| Crystal | Space group | System | Method | Remark | Result | lab value |
|---|---|---|---|---|---|---|
| montroydite (HgO) | Pnma | -2% biaxial strain in the (001) plane | rVV10 | without LO-TO splitting | top zone-centre optical mode 526 cm⁻¹ | - |
| Zn2BeSTe2 | P6_3mc, #186 | -1.5% biaxial strain in the (11-20) plane | PBEsol+D3(BJ) | - | calculated energy gap 0.42 eV | - |
| Zn2SrBaGe2 | P-3m1, #164 | - | GGA-PBEsol | - | D(E) averaged from about 0.2 eV below to about 0.2 eV above E_F 0.245 states/eV per atom; Voigt–Reuss–Hill shear modulus 34.34 GPa; modulus of elasticity (Hill average) 83.36 GPa; elastic stiffness c11 110.6 GPa; elastic stiffness c12 22.48 GPa; elastic stiffness c13 29.81 GPa | - |
| TiZrS4 | Imma, #74 | - | LDA | doubtful: the cell and its end members may not have kept one structure | energy of mixing ΔE_mix (reference states: TiS2 and ZrS2, both in space group Fd-3m) 13.98 meV per atom | - |
| AlCa2Sr | P4mm, #99 | - | GGA-PBEsol | - | lowest optical-branch frequency at the BZ center (negative for an imaginary mode) 87.70 cm⁻¹; ρ_ab (phonon-limited, 300 K) 36.41 μΩ cm; phonon-limited electrical resistivity ρ_c at 300 K 37.42 μΩ cm; λ 0.390; electronic mean free path ℓ at 300 K 6.558 nm | - |
| stannite Cu2HgSiTe4 | I-42m | - | HSE | - | calculated energy gap 0.84 eV | - |
| Ga4AsPSb2 | I-4 | +1% uniaxial strain along [100] | GGA-PBEsol | without LO-TO splitting | top zone-centre optical mode 338 cm⁻¹ | - |
| AgLiIn2Se4 | I-4 | - | MACE-MPA-0 (machine-learned potential) | - | E_f -0.66 eV/atom | - |
| Al6VNb | P4/mmm, #123 | - | HSE | without LO-TO splitting | top zone-centre optical mode 381 cm⁻¹ | - |
| SnCdCu2Se3Te | Cm, #8 | - | LDA | - | volume per atom 24.8 Å^3/atom | - |
| Cd2ZnSe3 | P3m1, #156 | - | HSE | - | calculated energy gap 1.61 eV | Cd2ZnSe3 (alloy, P63mc): band gap = 1.99 eV (295 K, photoluminescence) |
| Pd3PtW2 | Pmm2, #25 | - | PET-MAD-S 1.6 (machine-learned potential) | - | volume per atom 15.0 Å^3/atom | - |
| tetragonal CdCu2GeSe4 | - | -3.6% biaxial strain in the (001) plane, other dimensions held | HSE | - | calculated energy gap 1.19 eV | unstrained CdCu2GeSe4 (α, stannite type, I-42m): band gap = 1.2 eV |
| AuPt2Hf3 | P4/mmm, #123 | - | HSE | - | lowest optical-branch frequency at the BZ center (negative for an imaginary mode) 32.04 cm⁻¹ | - |
| ZrAuAgLi2S4 | I222, #23 | - | PET-OMAD-S+D3(BJ) (machine-learned potential) | without LO-TO splitting | top zone-centre optical mode 479 cm⁻¹ | - |
| TiSi4C5 | I-4m2, #119 | - | r²SCAN | doubtful | electron effective mass 1.65 m0 | - |